Ba<sub>2</sub>IrO<sub>4</sub> [P4/mmm]
functional: DFT-HSE06
calculated bandgap: 2.36 eV
experiment: Ba2IrO4 (I4/mmm): band gap 0.11 eV (film, 295 K, optical absorption edge)

C<sub>11</sub>H<sub>14</sub>BrNO<sub>2</sub> [P-1]
functional: DFT-HSE06
calculated bandgap: 4.69 eV

Li<sub>2</sub>SeO<sub>4</sub>·H<sub>2</sub>O [P2<sub>1</sub>]
functional: DFT-HSE06
calculated bandgap: 6.44 eV

NaLi<sub>4</sub>AuO<sub>4</sub> [C2/m]
functional: DFT-HSE06
calculated bandgap: 3.42 eV

Si<sub>2</sub>H<sub>6</sub>S [Pbcn]
functional: r²SCAN+rVV10
calculated bandgap: 4.90 eV

Mn3Al4Si2 [C2]
functional: DFT-HSE06
calculated bandgap: 0.00 eV

Y<sub>3</sub>SbSe<sub>2</sub> [P-3m1]
functional: DFT-HSE06
calculated bandgap: 0.00 eV

LuGa(BO<sub>3</sub>)<sub>2</sub> [R-3]
functional: DFT-HSE06
calculated bandgap: 6.88 eV